First-principles data

HSE06@PBE gives SnSi3O8 [C2] (+4.5% biaxial strain in the (001) plane, other dimensions held) (remark: doubtful: the cells may differ in a second way, such as a distortion that only some of them made, so their differences needn't come from the stated change) a theoretical VBM–CBM gap of 5.5 eV. HSE06+D3(BJ) predicts that NbMoS4 [R3m] has a theoretical VBM–CBM gap of 0.0 eV. B3PW91 predicts that C6H8N10O10 [P-1] (-0.8% biaxial strain in the (010) plane) has a theoretical VBM–CBM gap of 3.9 eV. BEEF-vdW predicts that Nb2Fe2In [P4/mbm] has a theoretical VBM–CBM gap of 0.0 eV. DFT-PBEsol gives L12 CrPd3 (+1.6% biaxial strain in the (001) plane) a theoretical VBM–CBM gap of 0.0 eV. DFT-PBEsol predicts that Al5P2As2Sb [C2] has a theoretical VBM–CBM gap of 1.2 eV. hybrid DFT (HSE06) predicts that Pb4SnS5 [R-3m] has a theoretical VBM–CBM gap of 0.6 eV. When Pb0.8Sn0.2S (alloy, Pnma) is measured, the band gap is 1.22 eV (295 K, diffuse reflectance). optB86b-vdW predicts that InSeO3H [P-1] has a theoretical VBM–CBM gap of 2.3 eV. PBEsol+U predicts that Li3PuO4 [I4/mmm] (remark: doubtful) has a theoretical VBM–CBM gap of 0.0 eV. hybrid DFT (HSE06) gives Ti5In4Ga [P4/mmm] (+3% uniaxial strain along [110]) a theoretical VBM–CBM gap of 0.0 eV. hybrid DFT (HSE06) gives ordered Sn1.5Si1.5N4 [C2] (+1% uniaxial strain along [001]) a theoretical VBM–CBM gap of 2.8 eV. BEEF-vdW gives Zr2SnSe6 [C2/m] a theoretical VBM–CBM gap of 0.5 eV. hybrid DFT (HSE06) predicts that SrMgO4 [C2] (+0.5% biaxial strain in the (100) plane) has a theoretical VBM–CBM gap of 4.9 eV. PBEsol+DMFT predicts that CoIrAl2 [I4/mmm] has a theoretical VBM–CBM gap of 0.0 eV. DFT-PBEsol gives Ti2PtCuAl2 [P-6m2] (-2.4% uniaxial strain along [1-100], other dimensions held) a theoretical VBM–CBM gap of 0.0 eV. evGW0@r2SCAN gives RbPbBi [P6_3mc] (+3% biaxial strain in the (11-20) plane) a theoretical VBM–CBM gap of 0.4 eV. PBEsol+D3 predicts that SrGa2As2 [P63/mmc] has a theoretical VBM–CBM gap of 0.0 eV. GW (G₀W₀@r2SCAN) predicts that Mg3BN3 [P4/mmm] (+1.5% biaxial strain in the (100) plane) has a theoretical VBM–CBM gap of 1.7 eV. PBEsol0 gives Rb2SBr4 [I4/mmm] (+4.5% shear strain between [100] and [001]) a theoretical VBM–CBM gap of 3.8 eV. mBJ gives MgZnSc4Se8 [F-43m] a theoretical VBM–CBM gap of 1.4 eV. HLE17 predicts that C2Cl6Zn [P2_1/c] (at 2 GPa) has a theoretical VBM–CBM gap of 3.9 eV. GW (G₀W₀@HSE06) predicts that Li2CdTe2 [P21/m] (at 1 GPa) has a theoretical VBM–CBM gap of 2.0 eV. DD-RSH-CAM predicts that MgHfPb2O6 [F-43m] has a theoretical VBM–CBM gap of 3.6 eV. hybrid DFT (HSE06) predicts that MgZrNi2 [P4_2/mmc] has a theoretical VBM–CBM gap of 0.0 eV.